First-principles data

We ran PBE+U on NaMnTlO₃ [Fddd, #70] and found that its cell volume per atom is 12.9 Å3/atom.

We ran PET-OMat-S (machine-learned potential) on AgZnH₃ [Pm-3m, #221] and found that its cell volume per atom is 9.7 Å3/atom.

When monoclinic zirconium(IV) oxide [P2₁/c, #14] is calculated with rigid-ion Morse (force field), the cell volume per atom is 11.8 Å3/atom. In the lab, ZrO2 (P21/c) shows a volume of 11.73 Å³/atom (298 K, diffraction).

We ran DFT-r2SCAN on ordered ZnS₀.₅Se₀.₅ [P3m1, #156] (+1.5% strain applied along the [11-20] axis) and found that its cell volume per atom is 21.2 Å3/atom.

We ran MS2 on 2H-carborundum [P6₃mc, #186] and found that its cell volume per atom is 10.4 Å3/atom. As measured, it has a volume of 10.34 Å³/atom (diffraction).

When HgFeBO₄ [Ccc2, #37] is calculated with PBE+U, the cell volume per atom is 14.8 Å3/atom.

When InGaNAs [Pm, #6] (ε_biax = -0.5% in the (001) plane) is calculated with MACE-MPA-0 (machine-learned potential), the cell volume per atom is 19.3 Å3/atom.

When Hf2NbO6 [P-3m1] is calculated with MACE-MPA-0 (machine-learned potential), the cell volume per atom is 10.8 Å3/atom.